Computed values

| Compound | Space group | Method | Remark | Bulk modulus [GPa] | experiment |
|---|---|---|---|---|---|
| cubic perovskite BiKO3 | Pm-3m | LDA | - | 94 | - |
| In2GaAlSe6 | P-6m2 | r2SCAN | - | 67 | - |
| Y3ScP4 (yttrium scandium phosphide) | Pm-3m | PBEsol | - | 93 | - |
| GaAlP2 (gallium aluminum phosphide) | P3m1 | PBE | - | 80 | - |
| intermetallic La7Co3 | P63mc | MACE-MPA-0 (machine-learned potential) | - | 42 | - |
| Cd5S4Se | C2/m | SevenNet-l3i5 (machine-learned potential) | - | 68 | - |
| Co3Pd3GeSi2 | P-6 | MACE-MPA-0 (machine-learned potential) | - | 176 | - |
| Al5GaP3Sb3 | Cm | LDA | - | 67 | - |
| W3VS8 (tungsten vanadium sulfide) | Pmm2 | GFN1-xTB (tight binding) | - | 55 | - |
| PdPtGeSi | P21/m | MACE-MPA-0 (machine-learned potential) | - | 141 | - |
| galena (PbS) | Fm-3m | r2SCAN | - | 58 | bulk modulus = 59.3 GPa (galena) |
| SnSi4C5 | P3m1 | PET-OMAD-S (machine-learned potential) | - | 192 | - |
| 4H-SiC | - | GFN1-xTB (tight binding) | - | 204 | bulk modulus = 220 GPa (4H, 300 K) |
| TaNbSb2 (tantalum niobium antimonide) | Imm2 | PET-MAD-S 1.6 (machine-learned potential) | - | 119 | - |
| AlNa2BC2 | P-6m2 | PET-MAD-S 1.6 (machine-learned potential) | - | 99 | - |
| SnBr4 (tin bromide) | P-43m | PET-OMat-S+D3(BJ) (machine-learned potential) | - | 6 | - |
| TiVMoN3 (titanium vanadium molybdenum nitride) | P3m1 | PET-OMat-S (machine-learned potential) | - | 288 | - |
| PdHfO3 (palladium hafnium oxide) | R-3 | PET-OMat-S (machine-learned potential) | - | 144 | - |
| ZnGePSb | Pmm2 | PET-MAD-S 1.6 (machine-learned potential) | - | 61 | - |
| intermetallic MnIrGa2 | P4/mmm | PET-OMat-S (machine-learned potential) | - | 130 | - |
| InGa6ScN8 | P-42m | GFN1-xTB (tight binding) | - | 101 | - |
| fluorite-type Al2Cu | - | PET-MAD-S 1.6 (machine-learned potential) | - | 101 | Al2Cu (I4/mcm): bulk modulus = 117 GPa (powder, equation of state fit) |
| GaAlSb2 (gallium aluminum antimonide) | R3m | LDA | - | 56 | - |
| Fe3CoPt4 | C2/m | EAM (force field) | - | 219 | - |
| Nb6AsP5 | Cm | PET-MAD-S 1.6 (machine-learned potential) | - | 167 | - |
| In4Sb3Bi | P-4m2 | SevenNet-0+D3(BJ) (machine-learned potential) | - | 41 | - |
| intermetallic PdAu2In3 | Cmmm | PET-OMAD-S (machine-learned potential) | doubtful: it relaxed to a cell whose proportions differ from the given one's by over 8% | 72 | - |
| CdCuS2 (cadmium copper sulfide) | P3m1 | PET-OMat-S (machine-learned potential) | - | 62 | - |
| cubic perovskite ZrBaO3 | - | MACE-MPA-0 (machine-learned potential) | - | 150 | - |
| InN | F-43m | r2SCAN | - | 139 | InN (wurtzite, P63mc): bulk modulus = 125.5 GPa (fitted with unusually high pressure derivative 12.7, angle-dispersive X-ray diffraction) |
| CaTaO3 (calcium tantalum oxide) | Pm-3m | PBE | - | 189 | - |
| Ru4GeSi3 | R3 | PET-OMat-S (machine-learned potential) | - | 187 | - |